Simulation summary

## Ag9NTe3 (#221)
BEEF-vdW results
mean atomic volume: 22.3 Å³ per atom

## MnPd8 (#139), AFM, alternating (101) planes
HSE12s results
density of states within about 0.4 eV of the Fermi energy: 0.475 states/eV per atom
spin polarization ratio near the Fermi energy: -57.31 %
largest atomic spin magnetic moment: 4.628 μB

## BaTiSe3 (P63/mmc)
optB88-vdW+SOC results
remark: doubtful
density of states within about 0.2 eV of the Fermi energy: 0.346 states/eV per atom

## Ti3V2Hf3 (Immm), at 8 GPa
mBEEF results
density of states within about 0.2 eV of the Fermi energy: 1.659 states/eV per atom

## CoNiAl2 (#139)
PET-OMat-S (machine-learned potential) results
formation energy from the elements: -0.61 eV atom⁻¹

## Co7Ni5 (Pmm2)
SevenNet-l3i5 (machine-learned potential) results
mean atomic volume: 10.7 Å³ per atom

## Fe14AlGe (#65)
PBEsol results
a: 5.673 Å
lattice parameter b: 7.886 Å
lattice parameter c: 7.916 Å
ρ: 8.267 g/cm^3
avg. NN distance rNN: 2.413 Å

## ScGaMgO4 (#160)
PBEsol results
remark: without LO-TO splitting
highest Γ-point phonon frequency: 662 cm-1

## Cu2SiS2Te (#44), cell parameters taken from Cu2GeS2Te
GW (G0W0@HSE06) results
calculated electronic band gap: 1.45 eV

## ordered TiReS1.5Te2.5 (#156)
PET-OMat-S (machine-learned potential) results
remark: doubtful: it includes the strain energy of another functional's geometry
formation energy from the elements: -0.34 eV atom⁻¹

## 2H-WSe2 (P63/mmc), +3.38% shear strain between [1-100] and [11-20]
mTASK results
E_onset (α = 10 μm⁻¹): 1.830 eV
reflectance at 589 nm: 32.99 %
n(589 nm): 3.632
extinction coefficient k at 589 nm: 0.474
n(193 nm): 2.437
extinction coefficient k at 193 nm: 2.290
observed: unstrained WSe2 (P63/mmc): refractive index 4.5 (at 589 nm, only one index listed)

## Ba2GaNbO6 (#225)
MACE-MPA-0 (machine-learned potential) results
remark: without LO-TO splitting
highest Γ-point phonon frequency: 732 cm-1

## WTiIr2O8 (Cmm2), +1% biaxial strain in the (100) plane, other dimensions held
LDA results
calculated lowest direct bandgap: 0.687 eV

## NiS2 (#164)
rev-vdW-DF2 results
mean atomic volume: 15.1 Å³ per atom
observed: NiS2 (Pa-3): volume 15.32 Å³/atom (295 K, diffraction)

## W3Ni4 (I4/mmm)
EAM (force field) results
remark: doubtful: it relaxed to a cell whose proportions differ from the given one's by over 8%; without LO-TO splitting
highest Γ-point phonon frequency: 244 cm-1

## SbAlF6 (#148)
r2SCAN results
ρ: 4.092 g/cm^3
avg. NN distance rNN: 1.860 Å
a: 5.139 Å
average distance from the Sb site to its 6 nearest neighbors: 2.204 Å